First-principles data

According to rev-vdW-DF2, Pb3CdSnTe5 (R3m) has an enthalpy of formation of -0.4 eV atom⁻¹.

At the SOGGA level, YCu5 (F-43m, #216) shows an enthalpy of formation of -0.2 eV atom⁻¹.

At the r²SCAN level, AgAsSnS4 (Imma, #74) shows an enthalpy of formation of -0.3 eV atom⁻¹.

According to r²SCAN, Rh2CuAl3 (P-3m1, #164) has an enthalpy of formation of -0.8 eV atom⁻¹.

At the HSE06 level, Ga3AlSb2PN (Pm, #6) shows an enthalpy of formation of -0.2 eV atom⁻¹.

According to HSE06, PdGa2 (Fm-3m, #225) has an enthalpy of formation of -0.5 eV atom⁻¹.

According to LDA, CaYSe2 (P4/mmm, #123) has an enthalpy of formation of -2.0 eV atom⁻¹.

At the r2SCAN+SOC level, Ga3BiSeTe5 (Cm, #8) (remark: doubtful: it includes the strain energy of another functional's geometry) shows an enthalpy of formation of -0.3 eV atom⁻¹.

According to r²SCAN, CsK3Ag2Sb2 (Pm, #6) has an enthalpy of formation of -0.5 eV atom⁻¹.

At the PBEsol level, LiFeO6Cl (P312, #149) shows an enthalpy of formation of -0.6 eV atom⁻¹.

According to optB86b-vdW, Hf5W (P4/mmm) has an enthalpy of formation of 0.1 eV atom⁻¹.

According to PBEsol, ZrNi5 (Cmmm, #65) has an enthalpy of formation of -0.3 eV atom⁻¹. When ZrNi5 (F-43m) is measured, the formation enthalpy is -210 kJ/mol.

At the PBEsol level, Ga2AlSb3 (C222) shows an enthalpy of formation of -0.1 eV atom⁻¹.

At the r2SCAN+SOC level, InAl3BP5 (R3m) (remark: doubtful: it includes the strain energy of another functional's geometry) shows an enthalpy of formation of -0.4 eV atom⁻¹.

At the PET-MAD-S 1.6 (machine-learned potential) level, ZrCu5P (P4/mmm) shows an enthalpy of formation of 0.1 eV atom⁻¹.

According to SCAN+rVV10, KNaLiVTe4 (I-4) has an enthalpy of formation of -0.7 eV atom⁻¹.